Calculated properties

Calculations on Pd$_{8}$Pt (space group I4/mmm) with PET-OMAD-S (machine-learned potential) yield a stiffness matrix element C44 of 68.25 GPa, a Poisson's ratio (Hill) of 0.411, a polycrystalline P-wave velocity of 4.486 km/s, a polycrystalline shear wave velocity of 1.743 km/s and a Debye temperature from elastic constants of 240.9 K. With LDA, we obtain for selenium dioxide (SeO$_{2}$) (space group Pmc2$_{1}$) (-2% (010) biaxial strain) a volume per atom of 13 Å3/atom. In the lab, unstrained SeO2 (P42/mbc) shows a volume of 14.58 Å³/atom (139 K, diffraction). With r²SCAN, we obtain for Ga$_{4}$CdAs$_{4}$Se (space group R3m) a heat of formation of -0.5 eV/atom. Calculations on Cs$_{2}$SiAsP (space group Ima2) with PET-OMAD-S (machine-learned potential) yield a lowest q = 0 optical phonon frequency ν$_{opt}$ (minus sign if imaginary) of 32.47 cm-1. With PBEsol, we obtain for ordered Al$_{0.5}$Ga$_{0.5}$ (space group R$\bar{3}$m) (-1.5% (0001) biaxial strain) (remark: doubtful: the k-mesh, or the interpolation on it, may be too coarse) a lowest q = 0 optical phonon frequency ν$_{opt}$ (minus sign if imaginary) of 84.22 cm-1. Calculations on IrV$_{2}$ (space group Fd$\bar{3}$m) with PBEsol yield a density of electronic states g(E) within roughly 0.2 eV on either side of the Fermi level of 0.490 states/eV per atom. Calculations on MnZrO$_{4}$ (space group P2$_{1}$/c) with r²SCAN yield a volume per atom of 11 Å3/atom. Calculations on CaTi2O4-type iron(II,III) oxide (at a pressure of 10 GPa) with r²SCAN (remark: not the ground state) yield a net spin moment of 2.0 μB per atom. Measurements on Fe3O4 (inverse spinel, Fd-3m) at ambient pressure find a saturation moment per atom of 0.586 μB (low temperature). Calculations on AlCuSiTe$_{4}$ (space group I$\bar{4}$) with M06-HF yield a theoretical direct gap E$_{g}$,dir of 6.901 eV. Calculations on ordered Mg$_{0.25}$Cd$_{0.25}$Hg$_{0.5}$S (space group R3m) with HSE06 yield a theoretical VBM–CBM gap of 1.3 eV. With PET-OMat-S (machine-learned potential), we obtain for CsCl-type ScAg ((001)-plane biaxial strain: +1%, cell clamped out of plane) (remark: without LO-TO splitting) a highest-frequency Γ mode without LO–TO splitting of 152 cm-1. Calculations on Ga7AlS8 (space group P3m1) (+2% biaxial strain in the (0001) plane) with mBJ yield an electron effective mass of 0.76 m_0. Calculations on W3Ru4Ti (space group I4/mmm) with HISS (remark: without LO-TO splitting) yield a highest-frequency Γ mode without LO–TO splitting of 342 cm-1. Calculations on Tl2RhF6 (space group Fm-3m) (-2% uniaxial strain along [110]) with PBEsol yield a net spin moment of 0.1 μB per atom. With r²SCAN+D4, we obtain for C$_{10}$H$_{2}$I$_{2}$O$_{2}$S$_{2}$ (space group P2$_{1}$/c) (at a pressure of 3 GPa) a theoretical VBM–CBM gap of 0.7 eV. Calculations on Al$_{2}$Rh$_{4}$FeHg (space group P4/mmm) with PBEsol yield a stiffness matrix element C13 of 173.9 GPa, a stiffness matrix element C33 of 272.9 GPa, a stiffness matrix element C44 of 106.8 GPa, a largest local magnetic moment (spin contribution) of 3.226 μ_B, a Poisson's ratio (Hill) of 0.329 and a polycrystalline P-wave velocity of 5.410 km/s. With PBEsol+U, we obtain for C8H28F10N4O2Ti2 (space group P21/c) (remark: not the ground state) a net spin moment of 0.0 μB per atom. With LAK, we obtain for Pb2Sn2STe3 (space group P4mm) an absorption edge at α = 10 μm⁻¹ of 1.295 eV, a reflectance (589 nm) of 50.52 %, a n at 589 nm of 4.785, a n at 193 nm of 0.938 and an absorption index k at 193 nm of 1.454. Calculations on AlZnMg$_{6}$ (space group Cmmm) (Cmmm configuration) with PBEsol yield a density of electronic states g(E) within roughly 0.4 eV on either side of the Fermi level of 0.396 states/eV per atom and an energy relative to the ordered P4/mmm structure of 1.430 meV atom⁻¹. Calculations on Cs2RbRhO6 (space group Fm-3m) (-1% biaxial strain in the (001) plane) with SevenNet-0 (machine-learned potential) yield a strain energy of 0.678 meV atom⁻¹ and an average in-plane stress (tensile positive) of -0.512 GPa. With r²SCAN, we obtain for ZnRhCa$_{2}$O$_{6}$ (space group C2/m) (at a pressure of 2.5 GPa) an absorption edge at α = 10 μm⁻¹ of 0.759 eV, a reflectance (589 nm) of 21.01 %, a n at 589 nm of 1.702, an absorption index k at 589 nm of 1.148, a n at 193 nm of 1.361 and an absorption index k at 193 nm of 0.751. With HSEsol, we obtain for CdAl4As2P2S (space group Pm) (+0.75% biaxial strain in the (001) plane) a theoretical VBM–CBM gap of 2.1 eV. Calculations on InNa$_{2}$H$_{5}$ (space group P4/mmm) with RPA@r²SCAN yield a heat of formation of 0.1 eV/atom. Calculations on OsLaRa$_{2}$O$_{6}$ (space group Fm$\bar{3}$m) with PBEsol yield a volume per atom of 16 Å3/atom. Calculations on InCuPd$_{2}$ (space group P4/mmm) (+1% (110) biaxial strain) with WC (remark: doubtful) yield a Fermi-surface average of v$_{F}$ of 5.805 10⁵ m/s. With rMS-RPBEl, we obtain for Al$_{9}$NiMoTa (space group R3) (remark: doubtful: it includes the strain energy of another functional's geometry) a heat of formation of -0.2 eV/atom. With MACE-MPA-0 (machine-learned potential), we obtain for Ni4AuIn (space group C2/m) (remark: without LO-TO splitting) a highest-frequency Γ mode without LO–TO splitting of 209 cm-1. With r²SCAN, we obtain for Al$_{7}$PAs$_{2}$Sb$_{4}$ (space group R3m) an electron effective mass of 0.18 m_0. Calculations on α-tungsten monoboride (+3% uniaxial strain parallel to [100]) with PBEsol yield a volume per atom of 10 Å3/atom. In the lab, unstrained WB (I41/amd) shows a volume of 10.27 Å³/atom (diffraction). Calculations on B2 RuV (space group Pm$\bar{3}$m) with SCAN yield a density of electronic states g(E) within roughly 0.2 eV on either side of the Fermi level of 1.501 states/eV per atom and a Fermi-surface average of v$_{F}$ of 3.332 10⁵ m/s. Calculations on Al$_{6}$NiPtTi$_{4}$ (space group Imm2) (+1% (001) biaxial strain) with vdW-DF-cx yield a density of electronic states g(E) within roughly 0.4 eV on either side of the Fermi level of 0.719 states/eV per atom. With HSE06+D3(BJ), we obtain for WSnS$_{3}$Se (space group R3m) a theoretical VBM–CBM gap of 0.4 eV.